Compound  Space group  System  Functional  Cell volume per atom [Å³/atom]  experimental value
trigonal Co2 Fe3 Pd1  P-3m1, no. 164  -  DFT-PBEsol  11.9  -
Cd3SSeTe  Cm  Cm order with 57% unlike pairs  Stillinger-Weber (force field)  28.6  -
cubic platinum monosilicide  P213, no. 198  -  DFT-PBE  15.2  PtSi (Pnma): volume 14.79 Å³/atom (diffraction)
rhombohedral diantimony tritelluride  R-3m, no. 166  -2% (0001) biaxial strain  PBE+D3(BJ)  30.9  unstrained Sb2Te3 (R-3m): volume 31.24 Å³/atom (diffraction)
rhombohedral As4 Ga3 In2 P1  R3m, no. 160  -  SevenNet-l3i5+D3(BJ) (machine-learned potential)  24.6  -
monoclinic Hf1 Mo3 N4  C2/m, no. 12  +1.2% [100] uniaxial strain  MACE-MPA-0 (machine-learned potential)  10.7  -
rhombohedral ordered Hf0.25Zr0.75O2  R-3m, no. 166  pressurized to 2.5 GPa  MACE-MPA-0+D3(BJ) (machine-learned potential)  11.0  -
rhombohedral Al2 Cu4 Pt1  R3m, no. 160  -  DFT-PBE  13.6  -
rock-salt SnS  Fm-3m  -  rVV10  25.6  volume 24.39 Å³/atom (diffraction)
MgZn  P-6m2  -0.75% biaxial strain in the (0001) plane  DFT (r2SCAN)  17.7  -
orthorhombic ordered Ge0.375Si0.625  Amm2, no. 38  +4.5% (001) biaxial strain  Tersoff (force field)  22.0  -
tetragonal Al1 Ga2 Sb3  I-4m2, no. 119  -  DFT-PBEsol  28.8  -
monoclinic Ge3 Sc2 Se3 Te3  C2/m, no. 12  -  DFT-PBEsol  24.5  -
rhombohedral Bi1 Na1 Se2  R-3m, no. 166  -  DFT-PBEsol  26.4  -
rock-salt germanium(II) sulfide  -  -  DFT-PBEsol  19.0  GeS (Pnma): volume 20.54 Å³/atom (diffraction)
γ-CuTi-type TiAg  -  +0.75% (001) biaxial strain  PET-OMAD-S (machine-learned potential)  16.6  unstrained TiAg (P4/mmm): volume 17.17 Å³/atom (diffraction)